TiPtSe2Te2 [Pm], neutral Se vacancy (next to 1 Pt and 2 Ti), 24-atom cell, from the pure elements / MACE-MPA-0 (machine-learned potential) (remark: doubtful: it includes the strain energy of another functional's geometry) / E<sub>f</sub>: 1.73 eV
NaLaTi<sub>2</sub>O<sub>6</sub> [I-42m, #121], Ca<sub>Na</sub>, 1 out of 4 / r2SCAN (remark: doubtful: the moment doesn't fit the electron count, so bands are partly filled on this k-mesh) / net magnetic moment of the simulation cell (spin only): 0.551 μ_B / largest local magnetic moment (spin contribution): 0.068 μ_B
ordered Mg<sub>0.875</sub>Zn<sub>0.125</sub>S [Cmmm, #65], Bi<sub>Mg</sub> (site 1 of 4), 1 out of 21 / r2SCAN / a-axis length: 7.397 Å / lattice constant b: 10.47 Å / c: 7.398 Å / mean distance between the dopant and its 6 nearest neighbours: 2.724 Å / per-atom volume change ΔV/V<sub>0</sub>: 2.660 %
(11-20) ordered Ta<sub>0.5</sub>Nb<sub>0.5</sub>C surface [P-6m2, #187], 7.8 Å thick film / MACE-MPA-0 (machine-learned potential) / surface energy γ: 2.73 J m⁻²
fcc Co / LDA / net magnetic moment μ: 1.53 μB per atom [experiment: saturation moment per atom = 1.7 μB (close-packed cubic)]
Ta<sub>3</sub>NbV<sub>2</sub>N<sub>6</sub> [P3, #143] / WC / density of electronic states g(E) within roughly 0.4 eV on either side of the Fermi level: 0.205 states/eV per atom
(10-10) NiAl surface [R-3m, #166], 4.7 Å thick film / PBE / average nearest-neighbor distance: 2.369 Å / slab thickness between the outermost nuclei: 3.871 Å / shortest interatomic distance d<sub>min</sub>: 2.356 Å
AlGaPAs [R3m, #160] / GFN1-xTB (tight binding) (remark: doubtful: the cell and its end members may not have kept one structure) / enthalpy of mixing ΔH<sub>mix</sub> from the R3m end members Al<sub>2</sub>PAs and Ga<sub>2</sub>PAs: -32.38 meV per atom
Mo<sub>4</sub>SeS<sub>3</sub>Te<sub>4</sub>, 2D sheet / GLLB-SC / electron band mass: 0.66 m0
η-AuSn<sub>4</sub> [Ccce, #68] / MACE-MPA-0 (machine-learned potential) / mean atomic volume: 26.2 Å³ per atom [experiment: AuSn4 (Aea2): volume = 24.84 Å³/atom (diffraction)]
(10-10) wurtzite GaAs surface [P6<sub>3</sub>mc, #186], 13.9 Å thick film / HSE06@PBE / electron affinity (EA): 3.74 eV [experiment: GaAs (zincblende, F-43m): electron affinity = 4.1 eV (300 K)]
ordered Hf<sub>0.25</sub>Zr<sub>0.75</sub>O<sub>2</sub> [Amm2, #38], neutral v<sub>O</sub> (site 1 of 6), supercell size: 24 atoms / PBEsol / largest host-atom relaxation distance: 0.078 Å
Ca9Sn2GeO3 [P-3m1] / PBE / density: 3.566 g/cc / average nearest-neighbor distance: 2.603 Å / a-axis length: 6.810 Å / c: 8.334 Å / average distance d<sub>avg</sub> from Sn to the 12 nearest atoms: 3.412 Å / average distance d<sub>avg</sub> from Ge to the 12 nearest atoms: 3.389 Å
alpha-cristobalite GeO<sub>2</sub> [P4<sub>1</sub>2<sub>1</sub>2, #92] / PBEsol / formation energy from the elements: -1.67 eV per atom [experiment: GeO2 (phase not stated): formation enthalpy = -131.7 kcal/mol (298 K)]
HfZrSi<sub>2</sub>O<sub>8</sub> [I-4m2, #119], Ga<sub>Si</sub> (site 2 of 2), doped with 16.7% gallium / mBJ / net magnetic moment of the simulation cell (spin only): 1 μ_B / largest local magnetic moment (spin contribution): 0.187 μ_B
(1 0 0) ordered Ge<sub>0.5</sub>Sn<sub>0.5</sub>O<sub>2</sub> surface [Cmmm, #65], 6.5 Å thick film / PBE / average nearest-neighbor distance: 1.911 Å / slab thickness between the outermost nuclei: 6.366 Å / shortest interatomic distance d<sub>min</sub>: 1.795 Å
(11-20) ordered Sn<sub>0.5</sub>Ge<sub>0.25</sub>Si<sub>0.25</sub> surface [P3m1, #156], H-capped slab of thickness 8.6 Å / PBEsol / E<sub>surf</sub> with the bulk solid and H<sub>2</sub> molecules as reference states: 0.062 J m⁻²
(1 0 0) CaC2-type YC<sub>2</sub> surface, 3.6 Å thick film / LDA (remark: doubtful) / density of electronic states g(E) within roughly 0.2 eV on either side of the Fermi level: 0.342 states/eV per atom
(0 0 1) alpha-cristobalite-like CO<sub>2</sub> surface, 7.1 Å thick film / WC / ionization energy: 8.84 eV
TaAs2 [C2/m], (100) surface, 16.2 Å film / PBEsol / E<sub>vac</sub> − E<sub>F</sub>: 4.89 eV
(1 0 1) Bi<sub>2</sub>O<sub>2</sub>S surface [I4/mmm, #139], 3.7 Å thick film / PBE / average nearest-neighbor distance: 2.280 Å / slab thickness between the outermost nuclei: 2.009 Å / shortest interatomic distance d<sub>min</sub>: 2.132 Å
(11-20) ordered Mg<sub>0.5</sub>Zn<sub>0.5</sub>O surface [R-3m, #166], 4.6 Å thick film / PBE / surface energy γ: 1.82 J m⁻²
(0 0 1) SrCaSi surface [Pnma, #62], 13.5 Å thick film / PBE / electron affinity (EA): 1.01 eV
rutile IrO<sub>2</sub> / r2SCAN+rVV10 / density of electronic states g(E) within roughly 0.4 eV on either side of the Fermi level: 0.488 states/eV per atom